Calculated properties

Formula, Symmetry, Theory, Volume [Å^3/atom], expt.
ordered Cd0.2Zn0.8Se, I-4m2, HSE06+D3, 23.2, -
As4Ga4HgSe, R3m, r²SCAN+rVV10, 23.6, -
In5La, Cmmm, r²SCAN, 26.7, -
Te3V2, R-3c, r²SCAN+rVV10, 24.8, -
VTcOF5·4H2O, P2_1, r²SCAN+U+rVV10, 8.8, -
Au7ZnAl2, I4/mmm, r²SCAN, 17.7, -
PrCuAl3, I4mm, r²SCAN, 19.1, -
monoclinic Cu2S3Si, -, r²SCAN, 17.4, -
AgF3Hg, R3c, r²SCAN, 14.6, -
F6Mg2Pb, P4/mmm, r²SCAN, 13.8, -
PtSi3P2, P1, r²SCAN, 17.1, -
Bi2O6Sr, P-31m, r²SCAN, 16.0, volume 15.77 Å³/atom (diffraction)
Ti5S4, I4/m, r²SCAN, 16.4, -
Al5FeIr4, P4/mmm, r²SCAN, 13.0, -
Al2Ti3Zn2, I4/mmm, r²SCAN, 15.6, -
Li2Ni2Si, R-3m, r²SCAN, 11.2, -